Computed values

crystal; space group; case; method; remark; result; experiment
ordered Hg0.5Zn0.5Se0.5Te0.5; No. 156; -; GGA-PBEsol; -; cell volume per atom 28.5 Å^3/atom; -
Li-Ag compound LiAg3; No. 221; -; HSE; -; calculated E_gap 0.00 eV; -
Cd3PbS2Te2; R3m; on the lattice of Cd3HgS2Te2; r²SCAN; -; calculated smallest direct gap 1.108 eV; -
Si4SO7; No. 146; -; BEEF-vdW; -; calculated E_gap 2.66 eV; -
Pb2SnHg3As3Sb3; No. 8; -; SG4; -; DOS within ~0.4 eV of EF 0.182 states/eV per atom; -
RbVBr6; F-43m; -; HSE; -; formation enthalpy -1.06 eV per atom; -
TiMo3W2PtAl; Pm; -; r2SCAN+SOC; -; DOS within ~0.2 eV of EF 0.924 states/eV per atom; -
CaBeZn2S4; I-42m; -; PET-OMat-S (machine-learned potential); -; lowest optical phonon frequency at Γ (imaginary shown as negative) 95.00 1/cm; -
cadmium orthogermanate; No. 139; -; MACE-MPA-0 (machine-learned potential); -; bulk modulus B 145 GPa; -
Hf4Si2CN; No. 164; -; r2SCAN+D3(BJ)-ATM; -; formation enthalpy -1.05 eV per atom; -
ordered ZnPbSb0.5P0.5As; No. 1; -; r²SCAN; -; cell volume per atom 27.4 Å^3/atom; -
C18H4Cl4N4S4; P-1; -; DFT-LDA; doubtful: it includes the strain energy of another functional's geometry; formation enthalpy 0.03 eV per atom; -
Fe-Co-Pd compound FeCo4Pd; No. 156; -; PET-OMat-S (machine-learned potential); -; lowest optical phonon frequency at Γ (imaginary shown as negative) 62.59 1/cm; -
ordered Ir2Mg0.5Zn0.5Ti; No. 139; -; r²SCAN; -; cell volume per atom 14.4 Å^3/atom; -
CuAu-ordered InGaP2; P-4m2; +2.4% biaxial strain in the (001) plane; DFT-LDA; -; calculated smallest direct gap 0.668 eV; unstrained InGaP2 (alloy, F-43m): band gap 1.9 eV (295 K)
zinc metagermanate; No. 155; -; GGA-PBEsol; -; "elastic stiffness coefficient c33 332.6 GPa; elastic stiffness coefficient c44 68.48 GPa; ν_VRH 0.339; aggregate compressional wave velocity VP 6.856 km/s; transverse wave speed cT in a polycrystalline solid 3.387 km/s; Debye temperature from elastic constants 528.5 K"; -
calcium palladium oxide CaPd4O8; No. 166; -; r²SCAN; -; formation enthalpy -0.83 eV per atom; -
ZnSnBi2; Pmmn; +2% uniaxial strain along [001]; HSE; -; DOS within ~0.2 eV of EF 0.390 states/eV per atom; -
C3ClN; No. 11; at 1.5 GPa; DSH; -; calculated E_gap 6.26 eV; -
zinc tungstate; No. 1; -; HSE; -; calculated E_gap 2.95 eV; -
Ga7N3As3Sb; No. 44; -; PET-MAD-S 1.6 (machine-learned potential); -; cell volume per atom 17.9 Å^3/atom; -
PbCdSTe; R3m; +3% biaxial strain in the (0001) plane; HSE; -; "calculated smallest direct gap 1.072 eV; total energy per atom referenced to zero strain 12.11 meV per atom; mean in-plane stress σ∥ (positive = tensile) 2.365 GPa"; -
YAsTe; No. 62; +4.5% shear strain between [001] and [100]; r²SCAN; doubtful: the cells may differ in a second way, such as a distortion that only some of them made, so their differences needn't come from the stated change; "total energy per atom referenced to zero strain 2.943 meV per atom; tangential stress 1.065 GPa"; -
NbAlF5; Immm; -; GGA-PBEsol; doubtful: a missing or small moment may come from starting with too little spin, or none; DOS within ~0.2 eV of EF 0.953 states/eV per atom; -
ordered Ba0.5Ca0.5HfO3; No. 123; -; GGA-PBEsol; -; average electron effective mass 0.47 m_0; -
La2Ni3MnGe4; P-4m2; -; GGA-PBEsol; -; calculated E_gap 0.00 eV; -
Ni-Au-In compound NiAu6In2; No. 12; -; GGA-PBEsol; -; formation enthalpy -0.10 eV per atom; -
RbIBr6; No. 2; -; LAK; doubtful: it includes the strain energy of another functional's geometry; formation enthalpy -0.78 eV per atom; -
Fe2CoGe; F-43m; -; GGA-PBEsol; -; formation enthalpy -0.21 eV per atom; -
ordered In0.25Ga0.25Al0.5Sb; No. 16; +2.25% shear strain between [010] and [100]; GGA-PBEsol; -; "DOS within ~0.2 eV of EF 0.385 states/eV per atom; total energy per atom referenced to zero strain 1.158 meV per atom; tangential stress 0.632 GPa"; -
Hf4CN2; No. 2; -; GGA-PBEsol; -; cell volume per atom 13.3 Å^3/atom; -
cesium indium fluoride Cs2InF5; No. 123; -; HSE; -; calculated E_gap 7.03 eV; -